Calculated properties

Within r²SCAN, ZrTiO4 in C2/m is found to have a theoretical density of 4.206 g/cm³, a mean nearest-neighbor separation of 1.914 angstrom, a lattice parameter a of 12.70 angstrom, a b lattice parameter of 3.864 angstrom, a c of 6.816 angstrom and an angle β between the conventional lattice vectors a and c of 106.5 deg. In the lab, ZrTiO4 (orthorhombic, Pbcn) shows a density of 5.15 g/cm³ (theoretical density from unit cell).

Within HSE12s, hexagonal VCsCl3 is found to have a largest single-site spin moment (m_max) of 2.690 μB. As measured, it has an ordered moment of 1.97 μB (CsNiCl3 type, for V).

Within PET-OMAD-S (machine-learned potential), InAl2P2Bi in Imm2 is found to have a bulk modulus B of 61 GPa.

GaIn2P3 in Immm was studied in LDA, where its DOS within ~0.2 eV of EF equals 0.554 states/eV per atom.

Co3V in Pm-3m was studied in SOGGA, where its calculated E_gap equals 0.0 eV.

Within HSE, Mn2LaSiN in Cmcm (-1.5% uniaxial strain along [100]) (remark: doubtful: the gap is so narrow that the bands may be crossed or inverted) is found to have a calculated E_gap of 0.1 eV.

Within r²SCAN, Au4ScCa3 in P4/mmm (-4.5% biaxial strain in the (001) plane) is found to have a lattice parameter a of 3.367 angstrom, a c of 15.15 angstrom, a theoretical density of 9.211 g/cm³, a mean nearest-neighbor separation of 3.000 angstrom, a smallest first-neighbour distance of gold of 2.863 angstrom and a longest Au bond length in the first coordination shell of 3.180 angstrom.

Within HSE, VCrO4 in C2/m (remark: doubtful: it includes the strain energy of another functional's geometry) is found to have an E_form of -2.3 eV/atom.

Within PET-OMat-S+D3(BJ) (machine-learned potential), C5H8F4N2O in C2/c (at 0.5 GPa) is found to have a cell volume per atom of 9 Å3/atom. Experiment gives C5H8F4N2O (C2/c) at ambient pressure a volume of 9.04 Å³/atom (93 K, diffraction).

HgLiCsF6 in P-31m was studied in vdW-DF3-opt2 (remark: doubtful: it includes the strain energy of another functional's geometry), where its E_form equals -1.8 eV/atom.

In4AlP3Sb2 in Imm2 was studied in GGA-PBEsol (remark: doubtful: the gap is so narrow that the bands may be crossed or inverted), where its calculated E_gap equals 0.0 eV.

MoW4Nb in C2/m was studied in MACE-MPA-0 (machine-learned potential), where its cell volume per atom equals 16 Å3/atom.